{"formula": "chalcopyrite zinc tin diarsenide", "xc": "PET-OMAD-S (machine-learned potential)", "bulk modulus B_0 [GPa]": 58}
{"formula": "Ti2CS", "sg": "P6_3/mmc", "xc": "GGA-PBEsol", "V/N [A^3/atom]": 12.1, "lab value": "volume 12.49 Å³/atom (diffraction)"}
{"formula": "Nb3Al5", "sg": "P4/mmm", "xc": "PET-OMat-S (machine-learned potential)", "V/N [A^3/atom]": 16.6}
{"formula": "Ba4S3O", "sg": "Pm-3m", "xc": "DFT-LDA", "heat of formation [eV atom⁻¹]": -2.22}
{"formula": "L12 Ni3Ge", "sg": "Pm-3m", "case": "at 4 GPa", "xc": "GGA-PBE", "average Fermi velocity [10⁵ m/s]": 1.666}
{"formula": "NiCuAl2", "sg": "R3m", "xc": "DFT-LDA", "density of states N(E) averaged over approximately E_F ± 0.2 eV [states/eV per atom]": 0.431}
{"formula": "Cd2SSe", "sg": "P-4m2", "case": "ε_biax = -0.8% in the (001) plane", "xc": "GGA-PBEsol", "bulk modulus B_0 [GPa]": 58}
{"formula": "hexagonal lithium iodide", "xc": "PET-OMAD-S (machine-learned potential)", "remark": "without LO-TO splitting", "top zone-centre optical mode [cm^-1]": 297, "lab value": "LiI (Fm-3m): highest zone-centre phonon 144 cm⁻¹ (film, far-infrared transmission)"}